hybrid DFT (HSE06) run on KMo₂O₉V [Cm, #8] finished: calculated smallest direct gap = 3.40 eV
hybrid DFT (HSE06) run on F₃SnTl [Cc, #9] finished: calculated energy gap = 3.9 eV
r2SCAN+rVV10 run on La₂NO [R-3m, #166] finished: calculated energy gap = 0.0 eV
DFT (r2SCAN) run on BiI₂S₂Sb [Pm, #6] finished: atomic volume = 37 Å3/atom
evGW0 from r2SCAN run on HgKLiS₂ [P3m1, #156] finished: minimum direct band gap (evGW0) = 2.23 eV
DFT-PBEsol run on BiPaO4 [I41/amd] (remark: without LO-TO splitting) finished: top zone-centre optical mode = 623 cm⁻¹
r2SCAN+rVV10 run on CrSe₂Sn [Cmcm, #63] finished: volumetric mass density = 5.35 g cm⁻³, cohesive energy = 3.56 eV/atom
DFT (r2SCAN) run on CoGe₃Tc₄ [P4/mmm, #123] (remark: the magnetic order is undecided) finished: magnetic moment = 0.0 Bohr magnetons per atom
DFT (r2SCAN) run on CdGaNi₃S₂ [R-3m, #166] finished: magnetic moment = 0.0 Bohr magnetons per atom
hybrid DFT (HSE06) run on CdCs₂K₂P₂ [R-3m, #166] finished: calculated smallest direct gap = 1.62 eV
r2SCAN+rVV10 run on AuPSi [R3m, #160] (remark: without LO-TO splitting) finished: top zone-centre optical mode = 565 cm⁻¹
DFT (r2SCAN) run on Na₅NbO₅ [C2/c, #15] finished: atomic volume = 14 Å3/atom [experiment: volume 13.87 Å³/atom (diffraction)]
Boltzmann equation in r2SCAN run on Ba₃C₃N₃Rh [P6₃/m, #176], temperature: 300 finished: average κL at 300 K (BTE, r2SCAN) = 1.82 W m⁻¹ K⁻¹
hybrid DFT (HSE06) run on AsLiTe₂ [C2/c, #15] finished: calculated energy gap = 0.6 eV
r2SCAN, of the electrons alone, at long wavelengths run on GaInTe₅ [I-4, #82] finished: optical birefringence = 0.620, refractive index = 3.570
hybrid DFT (HSE06) run on Ge2(OH)Br·H2O [Cm] finished: calculated smallest direct gap = 0.73 eV
DFT (r2SCAN) run on BaBeSi [P-6m2, #187] finished: formation enthalpy = -0.2 eV/atom
r2SCAN+rVV10 run on AuBI₄ [P-42c, #112] finished: volumetric mass density = 5.68 g cm⁻³, decomposition energy (negative if stable) = 60 meV per atom, cohesive energy = 2.65 eV/atom
DFT-PBEsol run on ilmenite-type LiNbO₃ [R-3, #148] finished: calculated energy gap = 4.0 eV [experiment: LiNbO3 (R3c): optical gap 3.78 eV]
r2SCAN+rVV10 run on RbSe₄Th [Cmmm, #65] finished: volumetric mass density = 5.61 g cm⁻³, cohesive energy = 4.37 eV/atom, D(EF) = 0.108 per eV per atom
DFT (r2SCAN) run on NaNO3 [Ama2] finished: atomic volume = 12 Å3/atom [experiment: NaNO3 (R-3c): volume 12.48 Å³/atom (293 K, diffraction)]
DFT (r2SCAN) run on BiLi₂Sb [P4/mmm, #123] finished: magnetic moment = 0.0 Bohr magnetons per atom
isotropic Eliashberg theory in PBEsol run on AuBi₂Pd [P-3m1, #164] finished: superconducting transition temperature from isotropic Eliashberg theory = 0.6 K
G0W0 with spin-orbit coupling run on As₄Hg₃O₁₂ [P-31m, #162] finished: calculated energy gap = 3.1 eV